Calculated properties

| compound | space group | case | method | remark | result | experiment |
|---|---|---|---|---|---|---|
| CoCuAl2 | P4/mmm | - | GGA-PBE | - | formation energy per atom -0.40 eV/atom | - |
| CGeSi14 | P-42m | - | GGA-PBE | - | K_0 95 GPa | - |
| low kalsilite (KAlSiO4) | - | (0001) in-plane biaxial strain of -1% | GGA-PBEsol | - | a 5.107 angstrom; unit-cell parameter c 8.835 angstrom; ρ 2.632 g/cm3; mean distance to the closest neighbouring atom 1.828 angstrom; distance from oxygen to the closest atom in its first coordination shell 1.628 angstrom; longest center-to-vertex distance in the O coordination polyhedron 1.749 angstrom | unstrained KAlSiO4 (kalsilite, P63): a = 5.16, c = 8.703 Å (298 K, X-ray diffraction), density 2.61 g/cm³ |
| NbTi3Si2Ge2 | Pm | -1.5% biaxial strain in the (001) plane | r2SCAN+D3(BJ) | - | electronic density of states at the Fermi level N(E_F) 0.558 states/eV per atom | - |
| Ge2Bi2SeTe4 | Cm | - | MACE-MPA-0 (machine-learned potential) | - | volume 33.0 Å3/atom | - |
| PtSi | P2_13 | lattice parameters set to CoSi values | GGA-PBE | - | mean distance to the closest neighbouring atom 2.272 angstrom; mean distance between the platinum site and the 13 closest atoms 2.560 angstrom | - |
| Pd2TeSeS2 | P2_1 | - | r²SCAN | - | DOS within ~0.4 eV of E_F 0.133 states/eV per atom | - |
| CdCuSb | F-43m | - | PBE+D3 | - | formation energy per atom 0.01 eV/atom | - |
| GdBi2O4Br | P4/mmm | - | MACE-MPA-0 (machine-learned potential) | - | volume 18.1 Å3/atom | volume 17.40 Å³/atom (diffraction) |
| Sc5InN6 | C2/m | - | GGA-PBEsol | - | transverse acoustic velocity v_T in polycrystalline form 5.310 km s⁻¹; Debye temperature Θ_D from the average sound velocity 777.2 K | - |
| SnSi3C4 | Pmm2 | - | GFN1-xTB (tight binding) | without LO-TO splitting | highest optical phonon frequency at Γ 850 1/cm | - |
| GeSi2N4 | R3m | uniaxially strained by +3% along [0001], zero transverse strain | GGA-PBE | - | mean distance to the closest neighbouring atom 1.877 angstrom; distance from silicon to the closest atom in its first coordination shell 1.813 angstrom; longest center-to-vertex distance in the Si coordination polyhedron 1.952 angstrom | - |
| 1T-HfS2 | - | +3.38% shear deformation between [1-100] and [0001] | LAK | - | computed band-gap energy 1.37 eV | unstrained HfS2 (P-3m1): band gap 1.9 eV |
| cubic Cs2AgSbCl6 | - | - | TPSS | - | hole conductivity effective mass (directional harmonic mean) 0.429 m₀ | - |
| Ba2AlTaO6 | P4/mmm | - | GGA-PBE | - | total (electronic + ionic) dielectric constant 49.9 | - |
| InGa2AlO6 | R3 | - | GGA-PBE | - | volume 10.4 Å3/atom | - |
| NiCo2Si6 | P-3m1 | - | r²SCAN | doubtful: it includes the strain energy of another functional's geometry | formation energy per atom -0.42 eV/atom | - |
| ZrTiN2 | P4/mmm | -1.6% biaxial strain in the (001) plane | GGA-PBEsol | - | strain perpendicular to the (001) plane 0.576 % | - |
| ScPdZnAl | F-43m | - | MACE-MPA-0 (machine-learned potential) | - | volume 16.3 Å3/atom | - |
| HfTiO4 | I-4m2 | +1% uniaxial strain along [001] | PET-OMAD-S (machine-learned potential) | - | volume 12.6 Å3/atom | - |
| HfSi3O8 | C2/m | - | HSE06@PBE | - | computed lowest direct bandgap 5.427 eV | - |
| K4ZnP2 | R-3m | - | B3LYP | - | computed band-gap energy 2.13 eV | - |
| MgAg2 | Cmcm | at 4 GPa | GGA-PBEsol | without LO-TO splitting | highest optical phonon frequency at Γ 283 1/cm | - |
| Cu2PbO2 | C2/c | - | r²SCAN | - | volume 15.1 Å3/atom | volume 15.08 Å³/atom (diffraction) |
| MnCoPd6 | P4/mmm | - | revTPSS | - | total magnetic moment per atom 0.96 μB per atom | - |
| Ta2WAl9 | Fmmm | - | MACE-MPA-0 (machine-learned potential) | - | formation energy per atom -0.28 eV/atom | - |
| Li2Au3Cl6 | C2/m | at 4.5 GPa | GGA-PBE | doubtful | DOS within ~0.4 eV of E_F 0.333 states/eV per atom | - |
| ZrSiC2 | R3m | (0001) in-plane biaxial strain of +4.5% | GGA-PBE | - | a 3.463 angstrom; unit-cell parameter c 16.57 angstrom; ρ 4.147 g/cm3; mean distance to the closest neighbouring atom 2.007 angstrom; distance from carbon to the closest atom in its first coordination shell 1.893 angstrom; longest center-to-vertex distance in the C coordination polyhedron 2.230 angstrom | - |
| orthorhombic NiSi | Pnma | at 20 GPa | PET-OMAD-S (machine-learned potential) | without LO-TO splitting | highest optical phonon frequency at Γ 455 1/cm | NiSi (Pnma): highest zone-centre phonon 398 cm⁻¹ (film, Raman scattering at room temperature) |
| MnCoNi6 | P4/mmm | - | MACE-MPA-0 (machine-learned potential) | - | K_0 194 GPa | - |
| ZnMn2S4 | Fd-3m | - | GGA-PBEsol | - | volume 16.3 Å3/atom | - |
| CuAlW2O8 | P2 | - | PBE+U | doubtful | hole conductivity effective mass (directional harmonic mean) 2.412 m₀ | - |